Within DFT-PBEsol, Sc₃Ag₃Te₂Se₄ in C2/m is found to have an average volume per atom of 22 Å^3/atom.

the Ta-Zn-Al compound Ta₂Zn₃Al₃ in Pmmm was studied in PET-OMat-S (machine-learned potential), where its average volume per atom equals 15 Å^3/atom.

Within MACE-MPA-0 (machine-learned potential), hafnium indium carbide (Hf₄InC₃) in P6₃/mmc is found to have an average volume per atom of 15 Å^3/atom.

Within HSE06+D3, Cl in Cmce (under 6 GPa pressure) is found to have an average volume per atom of 21 Å^3/atom. In experiments on Cl (Cmce) at ambient pressure, the volume is 29.05 Å³/atom (diffraction).

Within CHGNet 0.3.0 (machine-learned potential), KPrS2 in R-3m is found to have an average volume per atom of 29 Å^3/atom. Experimentally, it has a volume of 27.77 Å³/atom (302 K, diffraction).

Within SevenNet-0 (machine-learned potential), TiCoGe in P-62m is found to have an average volume per atom of 14 Å^3/atom.

PbMgAsO₄F in C2/c was studied in SevenNet-0 (machine-learned potential), where its average volume per atom equals 14 Å^3/atom.

Within hybrid DFT (HSE06), sodium lanthanum yttrium sulfide (Na₂LaYS₄) in I-4m2 is found to have an average volume per atom of 24 Å^3/atom.